[optB86b-vdW] SnF4 [No. 139]: average volume per atom = 13.4 A^3/atom [measured: volume = 13.01 Å³/atom (diffraction)]